DFT results

Crystal & Symmetry & System & Method & Remark & Result & experiment \\
\hline
TlMnAsI$_{6}$ & P312 & (11$\bar{2}$0) slab, 7.3 Å thick layer & r2SCAN & - & calculated band-gap energy 2.2 eV & - \\
VAu$_{3}$ & Pm$\bar{3}$m & - & HSE06 & - & spin polarization near E$_{F}$ 6.47 %; largest atomic spin magnetic moment 2.726 Bohr magnetons & - \\
Au$_{6}$CuAl$_{2}$ & Fmmm & (001) slab, 18.6 Å thick layer & PBEsol & - & N(E) within ~0.2 eV of E$_{F}$ 0.288 states/eV per atom & - \\
IrRh2Zn & I-4m2 & (100) surface, 3.8 Å film & TM & - & work function 4.9 eV & - \\
Tl2HgSnTe4 & I-42m & (100) surface, 4.2 Å film & WC & - & electron affinity 4.5 eV & - \\
Rh$_{2}$CoSb & I4/mmm & - & HSE06 & doubtful: it includes the strain energy of another functional's geometry & formation energy -0.6 eV atom⁻¹ & - \\
Ta$_{4}$Mo$_{5}$ & I4/mmm & niobium atom occupying a tantalum lattice site, sublattice concentration 1/12 & HSE06 & - & N(E) within ~0.4 eV of E$_{F}$ 0.547 states/eV per atom & - \\
RuOs$_{3}$P$_{2}$O$_{10}$ & C2/m & - & PBEsol+DMFT & - & max. long-lived d moment (PM state) 0.044 Bohr magnetons; highest instantaneous on-site magnetic moment of the d electrons 1.049 Bohr magnetons; mass enhancement m*/m 1.033 & - \\
Zr$_{2}$Ru$_{3}$NiSi$_{2}$Ge & Amm2 & - & MS1 & - & N(E) within ~0.4 eV of E$_{F}$ 0.577 states/eV per atom & - \\
TiAu$_{4}$Zn$_{3}$ & P4/mmm & neutral gold on the titanium site, 32-atom supercell & r²SCAN+SOC & - & N(E) within ~0.4 eV of E$_{F}$ 0.423 states/eV per atom & - \\
NbMo$_{2}$RuN$_{4}$ & P3m1 & - & PBEsol & - & N(E) within ~0.4 eV of E$_{F}$ 0.520 states/eV per atom & - \\
Sr3NBi & P63/mmc & P substituting for N, 1 in 6 & evGW@r²SCAN & - & calculated largest gap near E$_{F}$ 0.256 eV; calculated energy gap between occupied and unoccupied states 0.256 eV & Sr3NBi (Pm-3m): optical gap = 0.89 eV (at an unstated temperature, by diffuse reflectance, on a powder) \\
BaMgGa & P4/nmm & indium atom occupying a magnesium lattice site, sublattice concentration 1/8 & GAM & - & N(E) within ~0.4 eV of E$_{F}$ 0.711 states/eV per atom & - \\
Mn$_{3}$Pt$_{12}$Ga & P4/mmm & iridium atom occupying a platinum lattice site (site 3 of 5), Ir doping level: 8.33% & BLYP & - & N(E) within ~0.4 eV of E$_{F}$ 0.756 states/eV per atom; spin polarization near E$_{F}$ 30.40 %; total spin magnetic moment of the cell 12.05 Bohr magnetons; largest atomic spin magnetic moment 3.640 Bohr magnetons & - \\
SnGeSi$_{4}$ & P3m1 & neutral missing silicon atom (site 7 of 8), 36 atoms per supercell, pure elements as reference & r2SCAN & - & defect formation energy 1.4 eV & - \\
sillimanite (Al$_{2}$SiO$_{5}$) & - & arsenic atom occupying an oxygen lattice site (next to 1 Si), sublattice concentration 1/20 & RS-DDH & - & calculated energy gap between occupied and unoccupied states 3.168 eV; total spin magnetic moment of the cell 1 Bohr magnetons; largest atomic spin magnetic moment 0.353 Bohr magnetons & - \\
Al$_{3}$BP$_{3}$As & Pmm2 & antimony atom occupying an arsenic lattice site, sublattice concentration 1/4 & r2SCAN & - & a 3.731 Å; lattice parameter b 7.570 Å; cell parameter along the c axis 5.364 Å; avg. dopant–NN distance (4 neighbors) 2.550 Å; per-atom volume change ΔV/V$_{0}$ 1.640 % & - \\
Ti2WCo3Al3 & Amm2 & - & PBEsol & - & mass per unit volume 7.338 g/cm^3; average nearest-neighbor distance 2.427 Å; a 3.974 Å; lattice parameter b 10.30 Å; cell parameter along the c axis 5.942 Å; mean interatomic distance between aluminum and its 9 nearest neighbouring atoms 2.540 Å & - \\
SiBiTe$_{3}$ & P$\bar{3}$1m & - & HSE06+D3 & - & average electron effective mass 0.25 m0 & - \\
Cs2Ni3Te4 & Fmmm & (110) surface, 5.7 Å film & PET-OMat-S (machine-learned potential) & - & surface energy 0.4 J m⁻² & - \\
La$_{2}$O$_{3}$ (lanthanum sesquioxide) & R$\bar{3}$ & yttrium atom occupying a lanthanum lattice site (site 2 of 3), sublattice concentration 1/12 & LDA & doubtful: it includes the strain energy of another functional's geometry & substitution energy E$_{sub}$ -0.5 eV & - \\
LaSb$_{5}$O$_{12}$ & R$\bar{3}$m & scandium atom occupying a lanthanum lattice site, sublattice concentration 1/4 & SG4 & - & substitution energy E$_{sub}$ 2.5 eV & - \\
Sr$_{2}$CaPt$_{7}$Al$_{2}$ & R$\bar{3}$m & - & LDA & - & N(E) within ~0.4 eV of E$_{F}$ 0.402 states/eV per atom & - \\
A15 Mo$_{3}$Ge & - & tantalum atom occupying a germanium lattice site, sublattice concentration 1/8 & r2SCAN & - & N(E) within ~0.4 eV of E$_{F}$ 0.524 states/eV per atom & - \\